We ran GGA-PBE on Hf4ZrC4P [R3m] and found that its ρ_calc is 10.75 g/cm^3, its average nearest-neighbor distance is 2.336 Å, its unit-cell parameter a is 3.354 Å, its unit-cell parameter c is 42.05 Å and its average nearest-neighbor distance at the 6-coordinate P site is 2.633 Å.

We ran GGA-PBE on LaNi2P2 [I4/mmm] and found that its average volume per atom is 15.5 Å³/atom. In the lab, it shows a volume of 15.47 Å³/atom (diffraction).

We ran GGA-PBE on HfSiO4 [F-43m] ((111) in-plane biaxial strain of +1%) and found that its electron effective mass m* is 0.65 m₀.

We ran PET-MAD-S 1.6 (machine-learned potential) on RuNiAl2 [Cmmm] (uniaxial [100] strain of +1%) and found that its energy difference ΔE with respect to the unstrained lattice is 1.028 meV/atom and its uniaxial stress (tension positive) is 2.600 GPa.